Computed values

LDA predicts that a two-dimensional crystal of TiSnSe4 in P2/m (2 layers) has a cleavage energy of 0.3 J m-2.
PBE predicts that a manganese-for-tungsten substitution in TaW2Si6 in C2/m (1 in 6) has a N(E) within ~0.4 eV of E_F of 0.255 states/eV per atom.
r2SCAN gives Au substituting for Pd (site 2 of 4) in Pd4SiGe3 in P21/m (6.25% Au) a N(E) within ~0.4 eV of E_F of 0.279 states/eV per atom.
PBE predicts that SnPt2Te6 in P-3m1 has a cell length a of 4.135 Å and a unit-cell edge length c of 16.79 Å.
PBE gives the (110) surface of CoNi3B2 in Fmm2 (3.6 Å film) a net magnetic moment μ of 0.3 μ_B/atom.
PBEsol gives LiRuIn2 in Fm-3m a mean atomic volume of 17 Å³ per atom. In the lab, it shows a volume of 16.69 Å³/atom (diffraction).
PBE predicts that carbon in Fd-3m has a bulk modulus of 435 GPa. When it is measured, the bulk modulus is 435 GPa (diamond).
r2SCAN gives the (1 0 0) face of manganese selenite in Pnma (9.0 Å film) (remark: not the ground state) an IP of 5.8 eV.